When Ruddlesden–Popper Ba3Zr2O7 is calculated with PBE, the volume is 16.3 Å³/atom.
When orthorhombic Ru3Ir (Pmm2) is calculated with SevenNet-0 (machine-learned potential), the volume is 14.1 Å³/atom.
When monoclinic ordered GaAs0.75Sb0.25 (Cm) is calculated with PBEsol, the volume is 24.1 Å³/atom.
We ran MACE-MPA-0 (machine-learned potential) on orthorhombic AgCuNiSn (Pmn21) and found that its volume is 15.4 Å³/atom.
We ran PET-OMat-S (machine-learned potential) on tetragonal Ba2TiNbO6 (P4/mmm) and found that its volume is 13.8 Å³/atom.
When tetragonal Ce2CuS4 (I4/mmm) is calculated with PBEsol, the volume is 20.1 Å³/atom.
When hcp Mg (P63/mmc) is calculated with MACE-MPA-0 (machine-learned potential), the volume is 22.8 Å³/atom. Experiment gives it a volume of 23.79 Å³/atom (diffraction).
When niobium (at 9 GPa) is calculated with PBEsol, the volume is 16.7 Å³/atom. As measured, Nb (Im-3m) at ambient pressure has a volume of 18.56 Å³/atom (diffraction).
We ran PET-OMAD-S (machine-learned potential) on hexagonal LiCo6P4 (P-6m2) (-3% biaxial strain in the (11-20) plane) and found that its volume is 10.4 Å³/atom.
When VNb5C6 (R32) (at 3 GPa) is calculated with SevenNet-l3i5 (machine-learned potential), the volume is 11.4 Å³/atom.
We ran CHGNet 0.3.0 (machine-learned potential) on La3In4Ge (I4/mcm) (+0.75% biaxial strain in the (110) plane) and found that its volume is 28.9 Å³/atom.
We ran PBE on Ag2YAuCl6 (Fm-3m) and found that its volume is 29.3 Å³/atom.
When corundum-type titanium(III) oxide (+1% uniaxial strain along [11-20]) is calculated with PET-OMat-S (machine-learned potential), the volume is 10.6 Å³/atom. As measured, unstrained Ti2O3 (R-3c) has a volume of 10.53 Å³/atom (diffraction).
When K2PtH4 (I4/mmm) is calculated with PBE, the volume is 18.9 Å³/atom.
When cubic Pt3Cd (Pm-3m) is calculated with PBEsol, the volume is 15.8 Å³/atom.
We ran PBE on monoclinic In2B2N3As (Cm) and found that its volume is 13.0 Å³/atom.